Simulation summary

## hexagonal Sc$_6$Be$_3$Si$_8$ (No. 189)
r2SCAN results
energy of formation: -0.6 eV per atom

## Ni2HgBi2Sb (P63/mmc), no spin
r2SCAN results
density: 10.11 g/cm³
cohesive energy: 2.86 eV/atom
states at Fermi level: 0.384 per eV per atom

## tetragonal Sr$_2$CoFeO$_6$ (No. 139)
r²SCAN+U results
volume: 11 Å³ per atom

## rhombohedral La$_2$Cu$_{11}$Zn$_6$ (No. 166)
r2SCAN results
volume: 15 Å³ per atom

## rhombohedral Cs$_2$NaAu (No. 166)
PBE results
net moment: 0.0 μB per atom

## rhombohedral Fe$_2$ScVO$_6$ (No. 146)
r²SCAN+U results
density: 4.74 g/cm³

## rock-salt AgF
PBE0 results
volume: 16 Å³ per atom
experiment: volume = 14.89 Å³/atom (diffraction)

## Li2Co3VO8 (R-3m)
r²SCAN+U results
energy of formation: -1.7 eV per atom

## triclinic GaTaF$_6$ (No. 2)
r2SCAN results
net moment: 0.2 μB per atom

## monoclinic Mn$_3$CoH$_5$ (No. 15)
r2SCAN results
Bader charge of H: -0.51 e

## tetragonal Mn$_2$Fe$_5$Cu (No. 123)
r2SCAN results
volume: 12 Å³ per atom

## MnSb2 (I212121)
HSE06 results
calculated band gap: 0.6 eV

## Cs3LiCd2Sn2 (C2/m)
HSE06 results
calculated band gap: 0.5 eV

## LiV2I6 (Fdd2)
r²SCAN+rVV10 results
density: 4.98 g/cm³
cohesive energy: 3.14 eV/atom
states at Fermi level: 0.503 per eV per atom

## orthorhombic Ba$_5$Mn$_2$O$_9$ (No. 44)
r²SCAN+U results
energy of formation: -2.6 eV per atom

## hexagonal CsLi$_2$Ba$_2$MgF$_9$ (No. 194)
r2SCAN results
volume: 14 Å³ per atom

## tetragonal Ba$_6$Co$_5$NbO$_{17}$ (No. 111)
r²SCAN+U results
net moment: 0.0 μB per atom

## YAlB2O6 (C2/c)
PBE results
density: 4.39 g/cm³
energy above competing phases: 58 meV/atom
cohesive energy: 6.74 eV/atom

## rhombohedral SrPb$_3$F$_8$ (No. 166)
PBE0 results
calculated least direct gap: 6.78 eV
density: 6.91 g/cm³
energy above competing phases: 1 meV/atom

## CuS (Pm-3m)
PBE results
energy of formation: 0.4 eV per atom
experiment: CuS (P63/mmc): formation enthalpy = -53.1 kJ/mol (298 K)

## triclinic Co$_2$O$_2$(OH)$_2$·H$_2$O (No. 1)
r²SCAN+rVV10 results
calculated least direct gap: 1.69 eV

## Zr3Pt4Sb4 (P-43m)
r2SCAN results
density: 10.00 g/cm³
energy above competing phases: 32 meV/atom
cohesive energy: 5.53 eV/atom

## hexagonal KCaB$_3$O$_3$F$_6$ (No. 188)
r²SCAN0 results
net moment: 0.0 μB per atom

## hexagonal Fe$_3$GaAs (No. 187)
r2SCAN results
volume: 14 Å³ per atom

## trigonal PdSb$_2$O$_6$ (No. 162)
r2SCAN results
energy of formation: -1.2 eV per atom

## orthorhombic LiReO$_4$ (No. 63)
r²SCAN+rVV10 results
volume: 13 Å³ per atom
experiment: LiReO4 (P-1): volume = 14.47 Å³/atom (diffraction)

## triclinic (C$_2$N$_4$Cl$_2$)(Cl$_2$) (No. 2)
rev-vdW-DF2 results
volume: 19 Å³ per atom

## monoclinic CsBaVSe$_4$ (No. 11)
PBE results
net moment: 0.0 μB per atom

## tetragonal P$_4$O$_6$S$_4$ (No. 120)
r²SCAN+D4 results
energy of formation: -1.3 eV per atom

## orthorhombic GaOCl (No. 58)
rev-vdW-DF2 results
net moment: 0.0 μB per atom

## orthorhombic Rb$_2$Ni$_3$S$_4$ (No. 69)
r2SCAN results
net moment: 0.0 μB per atom

## tetragonal BrLuO4Sb2 (No. 123)
r2SCAN results
energy of formation: -2.1 eV per atom